Simulation summary

K2Na2HgAs2 in R-3m, #166 by r2SCAN+D4+SOC → average electron effective mass 0.27 m_0
V3Ru5 in Pbam, #55, Hf-for-vanadium substitution (8-fold site), 1 of 12 replaced by r²SCAN (remark: doubtful) → substitutional energy 0.4 eV
ScRhCoSi2 in I-4m2, #119 by HSE06 → DOS within ~0.2 eV of EF 0.268 states/eV per atom
HfPtPd2(001) in Cmcm, #63, 9.2 Å thick layer by HSE06 (remark: doubtful: it includes the strain energy of another functional's geometry) → surface formation energy 1.7 J/m^2
Hf2MoSi2 in P4/mbm by PBEsol → cell volume per atom 16 Å3/atom
ordered WS0.25Te1.75 in P3m1, #156, neutral Te vacancy defect (site 3 of 7), 36-atom supercell by PBEsol → calculated ε(lowest unoccupied) − ε(highest occupied) 0.027 eV
CaHf4Zn5(110) in P4/mmm, #123, 7.0 Å thick layer by r²SCAN → nearest-neighbor distance averaged over all atoms 2.814 Å, z_max − z_min of the slab's atomic positions 5.680 Å, minimum atomic pair distance r_min 2.720 Å
Hf3Ta4C7 in R-3m, #166, B-for-C substitution (site 4 of 4), 4.76% B substitution by r²SCAN → DOS within ~0.4 eV of EF 0.230 states/eV per atom
Y3RuGa3Ge2 in P31m, #157, neutral Y vacancy defect, 27-atom supercell, elemental reference states by PBEsol → defect formation energy 3.7 eV
tungsten diarsenide in C2/m, #12, Br-for-As substitution (6-fold site), 12.5% Br substitution by HSE06 → DOS within ~0.4 eV of EF 0.276 states/eV per atom
chromium triiodide in R-3, #148 by vdW-DF2 → largest local spin magnetic moment μ_spin 3.074 μB; vs lab value: ordered moment 3 μB (for Cr, 4 K, neutron powder diffraction)
cubic antiperovskite Ni3ZnN, O-for-N substitution, 1 of 8 replaced by r²SCAN → lattice constant a 3.736 Å, mean distance between the dopant and its 6 nearest neighbours 1.906 Å, relative change in volume per atom 0.473 %